Calculated properties

hafnium indium carbide (Hf2InC) (space group R3m) | GGA-PBEsol | volume: 17.2 Å³ per atom
Al4As4InSb (space group Imm2) | r²SCAN | volume: 25.1 Å³ per atom
Nb5WSn2 (space group P-4m2) | GGA-PBEsol | volume: 17.8 Å³ per atom
LiO6Si2Ti pyroxene | r2SCAN+D3(BJ) | volume: 10.4 Å³ per atom
SrCaMg intermetallic (space group P-1) | GGA-PBEsol | volume: 38.4 Å³ per atom
Li3SbS4 (space group Pmn21) | PET-OMAD-S (machine-learned potential) | volume: 21.5 Å³ per atom
Au3InSbBi (space group P21/m) | PET-OMAD-S (machine-learned potential) (remark: doubtful: it relaxed to a cell whose proportions differ from the given one's by over 8%) | volume: 22.1 Å³ per atom
Hg8SSe3Te4 (space group C2) | GGA-PBEsol | volume: 31.2 Å³ per atom
O6S2Sm6Te (space group P-31m) | GGA-PBEsol | volume: 17.9 Å³ per atom
Hf6CoPt intermetallic (space group Pm-3) | MACE-MPA-0 (machine-learned potential) | volume: 19.5 Å³ per atom
hafnium zirconium titanium nitride (Hf3Zr2Ti2N7) (space group C2/m) | MACE-MPA-0 (machine-learned potential) | volume: 11.3 Å³ per atom
magnesium rhodium silicide (Mg2Rh2Si) (space group P4/mbm) | PET-OMat-S (machine-learned potential) | volume: 16.3 Å³ per atom
Ge3SeTe2 (space group P3m1) | GGA-PBEsol | volume: 24.5 Å³ per atom
AlO (space group I4/mmm) | B3PW91 | volume: 12.8 Å³ per atom
Ga8NAs7 (space group R3) | GGA-PBEsol | volume: 19.3 Å³ per atom
Ti2CF2 (space group P-3m1) | r2SCAN+D3(BJ) | volume: 11.0 Å³ per atom
Mn7AsP3 (space group P-6m2) | GGA-PBEsol | volume: 11.9 Å³ per atom
lithium phosphide (LiP) (space group P2_1/c) | r²SCAN | volume: 15.7 Å³ per atom [experiment: volume = 15.58 Å³/atom (diffraction)]
titanium nickel platinum germanide (Ti4NiPt3Ge4) (space group P-43m) | r²SCAN | volume: 16.9 Å³ per atom
gadolinium platinum phosphide (GdPtP) (space group P-6m2) | SevenNet-l3i5 (machine-learned potential) | volume: 19.7 Å³ per atom
Sc4Co3RuC8 (space group I-42m) | HSE | volume: 10.3 Å³ per atom
potassium mercury thallium telluride (KHgTlTe) (space group F-43m) | HSE | volume: 34.8 Å³ per atom
Cu2NPZr6 (space group C2/m) | r²SCAN | volume: 18.1 Å³ per atom
Ca5PdAg4 (space group P4/mmm) | r²SCAN | volume: 24.2 Å³ per atom